{"compound": "Cd4HgTe5", "space_group": "I-4m2", "expt.": "Cd4HgTe5 (alloy, F-43m): band gap 1.05 eV (300 K, optical transmission)", "method": "DD-PBE0+SOC", "theoretical widest band gap in the vicinity of the Fermi level [eV]": 0.656, "theoretical occupied-unoccupied gap [eV]": 0.656}
{"compound": "GdAgCu4", "space_group": "F-43m, cubic", "system": "point defect H(i)^0, 24-atom cell, from the pure elements", "method": "PET-OMat-S (machine-learned potential)", "E_f [eV]": 0.08}
{"compound": "Ag2GaAl4", "space_group": "R-3m", "system": "(11-20) surface, 6.0 Å film", "method": "HSE06 hybrid DFT", "remark": "doubtful: it includes the strain energy of another functional's geometry", "surface energy [J/m2]": 0.81}
{"compound": "Sc4InGaN2", "space_group": "P-6m2, hexagonal", "system": "(11-20) facet, 8.0 Å film", "method": "r²SCAN+SOC", "WF [eV]": 2.92}
{"compound": "MgCd2Zn2O5", "space_group": "Cm", "method": "DD-r²SCANH", "theoretical widest band gap in the vicinity of the Fermi level [eV]": 2.585, "theoretical occupied-unoccupied gap [eV]": 2.585}
{"compound": "Sr2Rh", "system": "(111) film, about 8 Å thick, with Ca for the outermost Sr", "method": "r2SCAN meta-GGA", "WF [eV]": 2.62}
{"compound": "HfZr2Ti2N5", "space_group": "I4mm, tetragonal", "system": "point defect V(Ti)^0 (site 1 of 2), 50-atom cell, from the pure elements", "method": "r²SCAN+SOC", "remark": "doubtful: it includes the strain energy of another functional's geometry", "E_f [eV]": 1.93}
{"compound": "wakefieldite (yttrium vanadate)", "system": "point defect Sc(V), 1 in 6", "method": "r2SCAN meta-GGA", "total magnetization of the cell [Bohr magnetons]": 2, "largest single-site spin moment (m_max) [Bohr magnetons]": 0.388}
{"compound": "AgSn5Sb4", "space_group": "I4/mmm, tetragonal", "system": "(100) facet, 9.0 Å film", "method": "r2SCAN meta-GGA", "mean distance to the closest neighbouring atom [angstrom]": 2.945, "z_max − z_min of the slab's atomic positions [angstrom]": 6.422, "minimum atomic pair distance r_min [angstrom]": 2.765}
{"compound": "Na2TlSbI6", "space_group": "R3, rhombohedral", "system": "point defect Pb(Na) (site 1 of 2), 1 in 8", "method": "DFT (PBEsol)", "substitution energy E_sub [eV]": 2.31}
{"compound": "hexagonal Ga2S3", "space_group": "P61", "expt.": "Ga2S3 (Cc): band gap 2.8 eV", "method": "r²SCAN+rVV10", "theoretical widest band gap in the vicinity of the Fermi level [eV]": 2.320, "theoretical occupied-unoccupied gap [eV]": 2.320}
{"compound": "TaV3Te8", "space_group": "P-6m2, hexagonal", "system": "neutral vanadium interstitial, 36-atom cell, from the pure elements", "method": "DFT-LDA", "remark": "doubtful: it includes the strain energy of another functional's geometry", "E_f [eV]": 0.33}
{"compound": "zinc-blende aluminium arsenide", "system": "(110) facet, 4.0 Å film", "expt.": "AlAs (F-43m): ionisation energy 6 eV", "method": "r2SCAN meta-GGA", "valence band maximum below the vacuum level [eV]": 5.95}
{"compound": "Zr3Co2Cu3", "space_group": "P-62m, hexagonal", "method": "MACE-MPA-0 (machine-learned potential)", "remark": "without LO-TO splitting", "top zone-centre optical mode [1/cm]": 201}
{"compound": "HgTe", "space_group": "Cm", "expt.": "HgTe (F-43m): volume 33.70 Å³/atom (diffraction)", "method": "DFT (PBEsol)", "V/N [Å^3/atom]": 34.8}
{"compound": "ordered In1.5Al0.5O3", "space_group": "P-6m2, hexagonal", "method": "RS-DDH", "theoretical widest band gap in the vicinity of the Fermi level [eV]": 3.457, "theoretical occupied-unoccupied gap [eV]": 3.457}
{"compound": "cadmium monosulfide", "space_group": "P1, triclinic", "system": "point defect V(Cd)^0 (site 3 of 6), 36-atom cell, Cd-rich", "method": "TM", "remark": "doubtful: it includes the strain energy of another functional's geometry", "E_f [eV]": 3.85}
{"compound": "TiRhGe", "space_group": "P63/mmc, hexagonal", "system": "(10-10) facet, 11.2 Å film", "method": "HSE06 hybrid DFT", "mean density of states in a window of roughly ±0.2 eV centred on EF [states/eV per atom]": 0.492}
{"compound": "Te2SeO7", "system": "vanadium substituting for Te in a sheet, 1 in 8", "method": "HSE06 hybrid DFT", "substitution energy E_sub [eV]": -4.32}
{"compound": "1T-platinum disulphide", "system": "point defect Te(Pt), 1 in 9", "method": "HSE06 hybrid DFT", "theoretical occupied-unoccupied gap [eV]": 0.458}
{"compound": "CrP", "space_group": "I41md", "expt.": "CrP (Pnma): volume 12.47 Å³/atom (diffraction)", "method": "DFT (PBEsol)", "V/N [Å^3/atom]": 11.9}
{"compound": "Pd3PtSi4", "space_group": "Pm, monoclinic", "method": "r2SCAN meta-GGA", "S-wave velocity of the polycrystalline material [km/s]": 2.906, "Debye temperature derived from elastic moduli [K]": 393.6}
{"compound": "PrBi2O4I", "space_group": "P4/mmm, tetragonal", "method": "r2SCAN meta-GGA", "mean density of states in a window of roughly ±0.4 eV centred on EF [states/eV per atom]": 0.311, "spin polarisation near the Fermi level [%]": 97.79, "largest single-site spin moment (m_max) [Bohr magnetons]": 1.828}
{"compound": "CaZnAsCl", "system": "sheet", "method": "r2SCAN meta-GGA", "cell parameter a [angstrom]": 4.133, "z_max − z_min of the atomic positions [angstrom]": 9.786}
{"compound": "MnFe2ZnN", "space_group": "P4/mmm, tetragonal", "method": "r2SCAN meta-GGA", "mean density of states in a window of roughly ±0.4 eV centred on EF [states/eV per atom]": 0.508, "spin polarisation near the Fermi level [%]": -64.26, "largest single-site spin moment (m_max) [Bohr magnetons]": 3.228}
{"compound": "Nb8Pd", "system": "(001) film, about 14 Å thick ({110} on the underlying cubic axes), with Zr for the outermost Nb", "method": "HISS+SOC", "theoretical bandgap [eV]": 0.00}
{"compound": "Au3InSb2", "space_group": "Cmcm", "method": "DFT (PBEsol)", "mean density of states in a window of roughly ±0.4 eV centred on EF [states/eV per atom]": 0.368}
{"compound": "PtAgF6", "space_group": "R-3", "system": "neutral Pt vacancy, 32-atom cell", "method": "DFT (PBEsol)", "mean density of states in a window of roughly ±0.4 eV centred on EF [states/eV per atom]": 0.900}
{"compound": "Tb2BiO2", "space_group": "I4/mmm, tetragonal", "method": "DFT (PBEsol)", "mean density of states in a window of roughly ±0.2 eV centred on EF [states/eV per atom]": 3.074, "spin polarisation near the Fermi level [%]": -96.11, "largest single-site spin moment (m_max) [Bohr magnetons]": 5.787}
{"compound": "Ni2Pd4Ge3", "space_group": "Amm2, orthorhombic", "method": "DFT (PBEsol)", "E_form [eV atom⁻¹]": -0.43}
{"compound": "YGaI4", "space_group": "C2/m", "system": "sheet, 3 layers", "method": "TASK", "conduction band minimum below the vacuum level [eV]": 3.18}
{"compound": "YZrAs", "space_group": "P4/nmm", "system": "(100) surface, 4.1 Å film", "method": "vdW-DF-cx", "theoretical bandgap [eV]": 0.00}